According to PET-OMat-S (machine-learned potential), the (001) facet of FePtSi₂ in P2₁, monoclinic (slab thickness = 14.1 Å) has a surface energy of 1.32 J/m2.
According to DFT (PBEsol), the (110) facet of Mo in Im-3m, cubic (slab thickness = 6.7 Å) (remark: doubtful: it includes the strain energy of another functional's geometry) has a surface energy of 3.23 J/m2. When Mo (Im-3m) is measured, the mean surface energy is 3 J/m².
At the DFT (PBE) level, the (101) facet of Ta₂Si in I4/mcm, tetragonal (slab thickness = 7.9 Å) shows a surface energy of 2.56 J/m2.
At the DFT (PBE) level, the (111) facet of fcc Co (slab thickness = 8.0 Å) (remark: doubtful: it includes the strain energy of another functional's geometry) shows a surface energy of 2.06 J/m2. In experiments on Co (Fm-3m), the mean surface energy is 2.282 J/m² (high temperature, near melting point).
At the DFT (PBE) level, the (010) facet of PdNiGe₂ in Pmc2₁, orthorhombic (slab thickness = 11.9 Å) (remark: doubtful: it includes the strain energy of another functional's geometry) shows a surface energy of 1.35 J/m2.
According to CHGNet 0.3.0 (machine-learned potential), the (110) facet of CoAl₃ in P4/mmm, tetragonal (slab thickness = 5.8 Å) has a surface energy of 0.96 J/m2.
At the SevenNet-0 (machine-learned potential) level, the (10-10) facet of stage-1 LiC₆ (slab thickness = 3.7 Å) shows a surface energy of 3.60 J/m2.
At the MACE-MPA-0 (machine-learned potential) level, the (110) facet of NaCl-type BaS (slab thickness = 11.2 Å) shows a surface energy of 0.67 J/m2.
At the r2SCAN meta-GGA level, the (11-20) facet of TiMo₃C₂N₂ in P-3m1, trigonal (slab thickness = 7.1 Å) shows a surface energy of 3.11 J/m2.
According to DFT (PBEsol), the (110) surface of B2 CoFe in Pm-3m (6.0 Å film) has a surface energy of 2.69 J/m2.
According to DFT (PBE), the (100) facet of SrCu₂Sb₂ in P4/nmm, tetragonal (slab thickness = 4.6 Å) has a surface energy of 0.52 J/m2.
At the r2SCAN meta-GGA level, the (11-20) facet of K₄ZnAs₂ in R-3m, rhombohedral (slab thickness = 5.7 Å) (remark: doubtful: it includes the strain energy of another functional's geometry) shows a surface energy of 0.28 J/m2.